crystal; space group; case; measured; functional; remark; result
CaF2-type NiSi2; -; -; formation enthalpy -20.7 kcal/mol (CaF2 type); r²SCAN; -; formation energy -0.35 eV atom⁻¹
Y2Ru; I4/mcm, No. 140; (310) surface plane; -; PBE; -; E_vac − EF 2.84 eV
Rb2BaHgF6; P21; element: F, temperature: 800, vacancies: 0; -; PET-MAD corrected by r2SCAN, by classical dynamics; -; "log₁₀ F tracer diffusivity (or upper bound) in the defect-free crystal at 800 K from MD with a DFT-corrected potential -5.20 cm²/s; log F-ion conductivity (or upper bound) of the defect-free crystal at 800 K -0.26 log₁₀ of S/cm; Arrhenius barrier E_act for F diffusion in the ideal crystal, by MD with a DFT-corrected force field 0.33 eV"
Ba2PtAg; Fm-3m; (111) surface; -; r²SCAN; -; E_surf 0.53 J m-2
Ruddlesden-Popper Cs2CdCl4; -; -; volume 33.36 Å³/atom (diffraction); r²SCAN; -; atomic volume 34.1 A^3/atom
sample of GaAs with 10^17.3 Be and 10^19.2 B dopant atoms per cubic centimeter that was grown at 900 °C (anion share 0.5, hydrogen pressure 10^−1 bar) before annealing at 725 °C; -; -; -; VASP (PBEsol); in holes, at the solubility limit; base-10 logarithm of the doping limit per cm³ 20.77
SnS:Na (30% SnSe, [Na] = 10^18.4 cm⁻³, growth temperature 350 °C, anion share 1); -; -; -; VASP (PBEsol); in holes, at the solubility limit; base-10 logarithm of the doping limit per cm³ 20.27
LiBiCr2O8; I-4, No. 82; -; -; r2SCAN+rVV10; -; total magnetic moment per atom 0.00 μ_B/atom
−1.5% strained F-Si(O)(O)-O-Si-SH dimer; -; -; -; PBE; -; strain and steric energy 0.57 eV per dimer
RbMoO2(AsO4); Fddd, No. 70; -; -; r²SCAN; -; "electron polaron level below the CBM 1.31 eV; electron self-trapping energy 0.43 eV; Mo-centered electron polaron level depth 1.31 eV"
NaSb(BO3)2; R-3, No. 148; -; -; r²SCAN; -; formation energy -2.20 eV atom⁻¹
Eu2H3Br; P-3m1; -; -; r²SCAN; -; formation energy -1.12 eV atom⁻¹
Ca4Y2Se7; P-1; -; -; r²SCAN; -; atomic volume 27.5 A^3/atom
Pt(111) at +2% strain, 250 °C, 100 Pa; -; -; -; VASP (RPBE); -; "minimum site-exchange energy with the second layer 0.00 eV; O + H reaction barrier 1.30 eV; decimal logarithm of the time required for cleaning, in s -0.21"
AcTe; Fm-3m, No. 225; -; -; r2SCAN+rVV10; -; total magnetic moment per atom 0.00 μ_B/atom
threefold-coordinated oxygen vacancy adjacent to Ti in HfO2 at Δμ(O) = −3 eV; -; -; -; HSE06; Fermi level 2 eV below the conduction edge; formation energy E_f 2.65 eV
ThRu2; Fd-3m; -; -; r²SCAN; the magnetic order is undecided; "largest site-resolved magnetic moment 0.26 Bohr magnetons; net magnetization 0.10 T; magnitude of the spin polarization at the Fermi level 46 %; energy by which FM order is favored over the best competing order 3 meV per magnetic atom"
ThSe2; Fm-3m, No. 225; (111) surface plane; -; r2SCAN+rVV10; -; E_surf 0.58 J m-2
Pt on BO2-terminated BaZrO3 under −2% strain with Ca and Ti in the oxide surface region and Ir as the first metal layer; -; -; -; our DFT code (LDA); -; interface separation work (W_sep) 3.79 J m-2
Ni3Si; I4/mmm; -; Ni3Si (cubic, Pm-3m): density 7.87 g/cm³ (calculated from X-ray lattice constants); r²SCAN; -; "mass density 8.12 g cm⁻³; crystal binding energy relative to isolated atoms 5.05 eV atom⁻¹; DOS(EF) 0.502 per eV per atom"
LiRuGe; Cmcm, No. 63; -; -; r²SCAN; -; formation energy -0.31 eV atom⁻¹
CuAlO2 grown in a hydrogen ambient (10^−0.5 bar, 450 °C, anion share 1, Cu share 0.5) with Mg at a doping level of 10^20.5 cm⁻³ and given a post-growth anneal at 450 °C; -; -; -; VASP (PBEsol); hydrogen from H2 or its compound with the anion, whichever gives it the lower chemical potential; "log₁₀ of the hole density in cm⁻³ 18.36; acceptor level measured from the valence-band edge 0.541 eV; chemical potential excess over saturation -0.360 eV"
B-doped Nb Σ3(112) grain boundary; -; -; -; PBE; -; "grain boundary energy -0.096 J m-2; solute segregation energy -0.496 eV per solute; E_seg of the least bound solute -0.496 eV; grain boundary expansion 0.367 Å"
UO2Br2; Cmce, No. 64; -; -; HSE06; -; calculated energy gap 3.42 eV
Ac2Rh5B4; Fmmm, No. 69; (111) surface plane; -; r²SCAN; -; E_surf 1.55 J m-2
Pd(111) at 200 °C; -; -; -; RPBE harmonic vibrations; -; CO–metal stretching vibration frequency in the atop geometry 446 cm^-1
SnS doped to 10^18.35 cm⁻³ with sodium, grown at 250 °C in 10^−2 bar of hydrogen with the anion chemical potential a fraction 1 of the way from the anion-poor to the anion-rich limit, and subsequently annealed at 250 °C; -; -; -; VASP (PBEsol with hybrid band edges); hydrogen from H2 or its compound with the anion, whichever gives it the lower chemical potential; "log₁₀ of the hole density in cm⁻³ 18.37; chemical potential excess over saturation -0.253 eV"
RhAuZn2; P4/mmm, No. 123; -; -; r²SCAN; -; total magnetic moment per atom 0.00 μ_B/atom
AFI-structured SiO2 at a temperature of 370 K and a pressure of 3 bar; -; -; -; PBE-D3(BJ); -; framework energy relative to the quartz phase 9.4 kJ/mol per T
Na3FeO4; C2/m, No. 12; -; -; r2SCAN+U; the magnetic order is undecided; total magnetic moment per atom 0.41 μ_B/atom
20 µm of 4H-B2AsP, doped to 4e15 cm⁻³; -; -; -; Quantum ESPRESSO (PBE); -; "breakdown voltage 702 V; critical field Ec 1.01 MV/cm; E(αn = 10⁴ cm⁻¹) 1.29 MV/cm"
ReAlSi; Cmcm, No. 63; -; -; LDA; -; mass density 10.14 g cm⁻³